Sn2SbS2I3 [Cmc21] by HSE06+D3 => calculated electronic band gap 1.3 eV [measured: Sn2SbS2I3 (orthorhombic, Cmcm): band gap = 1.5 eV]
BaSiO3 [P-1] by DD-r²SCANH with spin-orbit coupling => calculated electronic band gap 7.9 eV
Mg2Si2As3P [C2] by DFT-r2SCAN => calculated electronic band gap 1.5 eV
zinc metagermanate ilmenite by DD-RSH-CAM with spin-orbit coupling => calculated electronic band gap 5.8 eV
In$_{5}$SnIrSi$_{2}$O$_{8}$S [I4] by r²SCANh => calculated electronic band gap 2.2 eV
4H-zinc(II) sulfide [P6$_{3}$mc] by G0W0 with spin-orbit coupling => calculated electronic band gap 3.7 eV [measured: band gap = 3.85 eV (4H)]
AgGe2AsP2 [Cmc21] by HSE06+D3 => calculated electronic band gap 1.1 eV
BeTa$_{2}$O$_{6}$ [P4$_{2}$/mnm] by DD-r²SCANH with spin-orbit coupling => calculated electronic band gap 4.8 eV
ZnPt2O5 [C2/m] by DFT-HSE06 => calculated electronic band gap 2.5 eV
Ca$_{4}$Ta$_{2}$O$_{9}$ [P$\bar{3}$c1] by DFT-HSE06 => calculated electronic band gap 6.3 eV
Cs$_{2}$SiTe$_{3}$ [C2/m] by DFT-HSE06 => calculated electronic band gap 1.8 eV
TiNb$_{4}$MoSn$_{2}$ [R3m] by DFT-r2SCAN => calculated electronic band gap 0.0 eV
Zr$_{2}$GaN [P6$_{3}$/mmc] by DFT-r2SCAN => calculated electronic band gap 0.0 eV
boron subarsenide [R$\bar{3}$m] by r²SCAN+rVV10 => calculated electronic band gap 2.9 eV [measured: band gap = 3.47 eV]
ScSe2 [Pnma] by DFT-HSE06 => calculated electronic band gap 1.7 eV
B$_{2}$AsP [Pna2$_{1}$] by DFT-HSE06 => calculated electronic band gap 1.8 eV
Co4RuBe20Al4Si [R3m] by DFT-r2SCAN => calculated electronic band gap 0.5 eV
K4Pd2TeSe2S [Pmm2] by DFT-HSE06 => calculated electronic band gap 1.4 eV
KPaO$_{3}$ [R$\bar{3}$c] by r²SCANh => calculated electronic band gap 4.5 eV
K$_{8}$Sr$_{4}$Hg$_{4}$BiSb$_{3}$As$_{4}$ [Pm] by DFT-HSE06 => calculated electronic band gap 0.5 eV
ZnCo$_{3}$S$_{4}$ [P3m1] by DFT-HSE06 => calculated electronic band gap 2.4 eV
NiAs-type magnesium sulphide by evGW0 => calculated electronic band gap 5.6 eV
Ti$_{2}$FeNiAs$_{2}$ [I$\bar{4}$2d] by DFT-HSE06 => calculated electronic band gap 1.3 eV
K$_{3}$BiTe$_{3}$ [P2$_{1}$3] by r²SCAN+rVV10 => calculated electronic band gap 1.8 eV
SrPt [P63/mmc] by DFT-HSE06 => calculated electronic band gap 0.0 eV
ThOsSe$_{2}$S [Pnma] by HSE06+D3 => calculated electronic band gap 0.7 eV
SiP [P-3m1] by DFT-HSE06 => calculated electronic band gap 2.0 eV [measured: SiP (Cmc21): band gap = 1.71 eV]
FeAsSe [P2$_{1}$/c] by r²SCAN+rVV10 => calculated electronic band gap 0.6 eV [measured: band gap = 0.6 eV (arsenopyrite type, ceramic, thermal gap, from data at 600-900 K, resistivity versus temperature)]
C$_{35}$H$_{4}$ [P$\bar{1}$] by r²SCAN+rVV10 => calculated electronic band gap 0.0 eV
aluminum nitride [P4$_{3}$32] by GW (G0W0 from r²SCAN) => calculated electronic band gap 2.2 eV [measured: AlN (hexagonal): band gap = 6.2 eV (300 K, direct)]
Sr$_{4}$PbTe$_{5}$ [R$\bar{3}$m] by DFT-HSE06 => calculated electronic band gap 2.4 eV
ScWO4 [C2/m] by DFT-r2SCAN => calculated electronic band gap 1.0 eV